{"compound": "barium cobalt niobium oxide (Ba8Co6Nb2O23)", "space_group": "P1, triclinic", "method": "r2SCAN+U", "maximum atomic magnetic moment μ_max [μ_B]": 2.88, "saturation magnetic polarisation Js [T]": 0.22, "ferromagnetic stabilization energy relative to the lowest competing magnetic order [meV per magnetic atom]": 137}
{"compound": "copper manganese fluoride (CuMn2F6)", "space_group": "C2, monoclinic", "method": "r²SCAN", "remark": "the magnetic order is undecided", "saturation magnetic polarisation Js [T]": 0.60, "ferromagnetic stabilization energy relative to the lowest competing magnetic order [meV per magnetic atom]": -0.9}
{"compound": "sodium silver bismuth sulfide (NaAgBi2S4)", "space_group": "Cmc21, orthorhombic", "method": "r2SCAN+D3", "ΔHf [eV atom⁻¹]": -0.56}
{"compound": "lithium zinc aluminum telluride (LiZn2AlTe4)", "space_group": "I-42m, tetragonal", "method": "r²SCAN", "magnetic moment per atom [μB per atom]": 0.00}
{"compound": "Ni2In-type MnCoGe", "method": "r²SCAN", "magnetic moment per atom [μB per atom]": 1.44, "lab value": "saturation moment per atom 0.9267 μB (hexagonal Ni2In-type, literature measurement)"}
{"compound": "potassium ferrate(V) (K3FeO4)", "space_group": "Pnma, orthorhombic", "method": "r2SCAN+U", "ΔHf [eV atom⁻¹]": -1.53}
{"compound": "dicesium sodium hexacyanocobaltate (Cs2NaCo(CN)6)", "space_group": "Fm-3m, cubic", "method": "r²SCAN", "crystallographic density Dx [g/cm^3]": 2.61, "formation energy with respect to competing phases [meV per atom]": 32, "crystal binding energy relative to isolated atoms [eV atom⁻¹]": 5.34}
{"compound": "cesium palladium arsenide (Cs2PdAs2)", "space_group": "Cmcm, orthorhombic", "method": "PBE", "crystallographic density Dx [g/cm^3]": 4.88, "crystal binding energy relative to isolated atoms [eV atom⁻¹]": 2.75}
{"compound": "dicobalt nitride (Co2N)", "space_group": "Fd-3m, cubic", "method": "r²SCAN", "crystallographic density Dx [g/cm^3]": 7.91, "formation energy with respect to competing phases [meV per atom]": 329, "crystal binding energy relative to isolated atoms [eV atom⁻¹]": 4.42, "electronic density of states at the Fermi level N(EF) [per eV per atom]": 0.39, "lab value": "Co2N (Pnnm): density 7.66 g/cm³ (X-ray density)"}
{"compound": "rubidium manganese sulfide (Rb2MnS4)", "space_group": "I41/amd, tetragonal", "method": "r²SCAN", "ΔHf [eV atom⁻¹]": -0.88}
{"compound": "Li2NiS2", "space_group": "P-3m1", "method": "HSE06", "calculated band-gap energy [eV]": 2.97}
{"compound": "strontium lutetium oxide (Sr2Lu6O11)", "space_group": "C2/m, monoclinic", "method": "HSE06", "calculated minimum vertical gap between the valence and conduction bands [eV]": 5.34, "crystallographic density Dx [g/cm^3]": 8.71, "formation energy with respect to competing phases [meV per atom]": 36}
{"compound": "Cs2Pb2S3", "space_group": "R32", "method": "r²SCAN", "calculated band-gap energy [eV]": 1.34}
{"compound": "caesium hexafluorophosphate (CsPF6)", "space_group": "R-3m, rhombohedral", "method": "PBE", "crystallographic density Dx [g/cm^3]": 3.19, "formation energy with respect to competing phases [meV per atom]": -204, "crystal binding energy relative to isolated atoms [eV atom⁻¹]": 4.19}
{"compound": "bismuth cadmium iodide (Bi2Cd3I12)", "space_group": "P622, hexagonal", "method": "r2SCAN+rVV10", "ΔHf [eV atom⁻¹]": -0.52}
{"compound": "potassium metaphosphate (KPO3)", "space_group": "Pnma, orthorhombic", "method": "r²SCAN", "ΔHf [eV atom⁻¹]": -2.44, "lab value": "KPO3 (monoclinic, P21/c): formation enthalpy -1246 kJ/mol, or -2.583 eV/atom"}